Computed values

Compound; Symmetry; Case; measured; Theory; Remark; Maximum zone-center phonon frequency (no LO-TO splitting) [cm⁻¹]
AgTaCl6; R-3; +1.5% biaxial strain in the (0001) plane, other dimensions held; -; PET-OMAD-S+D3(BJ) (machine-learned potential); without LO-TO splitting; 370
MnHfF6; Fm-3m; -; -; r²SCAN; without LO-TO splitting; 655
hexagonal AuAgNa2S2; P-6m2, #187; -; -; r²SCAN; without LO-TO splitting; 223
PdAl2; Fm-3m; +1.2% biaxial strain in the (001) plane; -; HSE; without LO-TO splitting; 289
gamma-tungsten trioxide; -; -1% uniaxial strain along [100]; -; HSE; without LO-TO splitting; 1113
PdAuIn2; P-3m1; +3% biaxial strain in the (0001) plane, other dimensions held; -; r²SCAN; without LO-TO splitting; 180
orthorhombic Al2Te5; Cmc21, #36; +2% biaxial strain in the (001) plane; -; HSE06+D3; without LO-TO splitting; 390
monoclinic TlKRb2I4; P2/m, #10; -1.2% uniaxial strain along [100]; -; r²SCAN; without LO-TO splitting; 107
hexagonal aluminum monosulfide; P63/mmc, #194; -; -; rVV10; without LO-TO splitting; 482
tetragonal Bi4Zr4ZnMg3; I4mm, #107; -; -; PET-OMat-S (machine-learned potential); without LO-TO splitting; 231
trigonal Sn3S2Se4; P3m1, #156; -0.5% uniaxial strain along [0001]; -; r2SCAN+D3(BJ); without LO-TO splitting; 325
15R-zinc sulfide; -; -1.5% uniaxial strain along [1-100]; unstrained ZnS (F-43m): highest zone-centre phonon = 278 cm⁻¹ (at 16 K, by Raman scattering); GGA-PBEsol; without LO-TO splitting; 340